Computed values

- Ga₂NP [P3m1], -3% biaxial strain in the (0001) plane: PET-OMat-S (machine-learned potential) average volume per atom 15.4 Å3/atom
- Sn₄AsF₄Cl [Cm], at 1.5 GPa: rev-vdW-DF2 (remark: doubtful: the gap is so narrow that the bands may be inverted) directionally averaged hole effective mass (harmonic mean) 0.352 m_e
- TiWCN [R3m]: TPSS (remark: doubtful: it includes the strain energy of another functional's geometry) enthalpy of formation -0.73 eV atom⁻¹
- Pt₂NiAg₂Cu₇ [Pmmm], at 16 GPa: EAM (force field) average volume per atom 11.7 Å3/atom
- CuAlMo₂O₈ [P2]: r2SCAN meta-GGA enthalpy of formation -2.18 eV atom⁻¹
- high-temperature clinoenstatite (MgSiO3) [C2/c], -1% uniaxial strain along [010]: GGA-PBEsol average volume per atom 10.8 Å3/atom [experiment: unstrained MgSiO3 (Pbca): volume 10.42 Å³/atom (diffraction)]
- SrZnSe2 [P3m1], at 0.5 GPa: DFT-LDA electron band mass 0.11 m_e
- Mn₂GaB₂ [Cmmm]: GGA-PBE calculated E_gap 0.00 eV
- TaW₂N₃ [P6̄2c]: GGA-PBEsol average volume per atom 10.2 Å3/atom
- zinc-blende ZnS [F-43m]: GGA-PBE lattice parameter along the a axis 5.435 Å, density 4.032 g/cm3, average nearest-neighbor distance 2.353 Å, shortest S–neighbor distance in the first coordination shell 2.353 Å, maximum distance from S to its first-shell neighbors 2.353 Å [experiment: a = 5.412 Å (3C), density 4.09 g/cm³ (β, 300 K)]
- InBPAs [Pmm2]: GGA-PBEsol (remark: doubtful) density of states N(E) averaged over approximately EF ± 0.2 eV 0.104 states/eV per atom
- K₂PtC₂ [P3̄m1], +1.5% biaxial strain in the (11-20) plane: GGA-PBEsol average volume per atom 23.6 Å3/atom
- SnHfO₃ [R3̄], +1.5% biaxial strain in the (0001) plane: HSE06 hybrid DFT calculated minimum vertical band gap 4.158 eV
- TaNbC₂ [P4/mmm], +1.5% uniaxial strain along [110]: WC+SOC density of states N(E) averaged over approximately EF ± 0.2 eV 0.345 states/eV per atom, Fermi velocity averaged over the Fermi surface 8.331 10⁵ m/s
- NaCoS2O8 [Pnnm]: PBE+U total magnetic moment per atom 0.17 μ_B/atom
- SrScB₄C₄ [P4/m]: GGA-PBEsol density of states N(E) averaged over approximately EF ± 0.2 eV 0.126 states/eV per atom